Computed values

formula	symmetry	experimental value	functional	V/N [Å³ per atom]
triclinic C6H3O3NI2	P-1	volume = 14.42 Å³/atom (120 K, diffraction)	r2SCAN+rVV10	14
orthorhombic LiSrPu2N4	Cmcm	-	r2SCAN	14
orthorhombic Fe6Co5Ir	Immm	-	r2SCAN	12
Cs4CaSn3Se9	R3	-	r2SCAN+rVV10	34
orthorhombic SiO2	Ima2	SiO2 (P3221): volume = 12.56 Å³/atom (diffraction)	r2SCAN	18
Mg5Rh2	Ibam	Mg5Rh2 (P63/mmc): volume = 18.09 Å³/atom (diffraction)	r2SCAN	18
hexagonal Zr6CrIn2	P-62m	-	r2SCAN	22
monoclinic Na3Co(AsO4)(BO3)	P2_1/m	-	r2SCAN+U	12
Ag2NiMn2S6	C2/m	-	r2SCAN	20
monoclinic NdGeBO5	P2_1/c	volume = 11.85 Å³/atom (diffraction)	r2SCAN	12
monoclinic SrS2	C2/c	-	r2SCAN+rVV10	25
Sr2CoRhIn4	Amm2	-	r2SCAN	24
cubic HfTiMoCo	F-43m	-	r2SCAN	16
tetragonal Cs3BeF5	I4/mcm	-	r2SCAN	20
orthorhombic NiRh2Se2	Ibam	-	r2SCAN	15
tetragonal YbZr2H7	I4mm	-	r2SCAN	9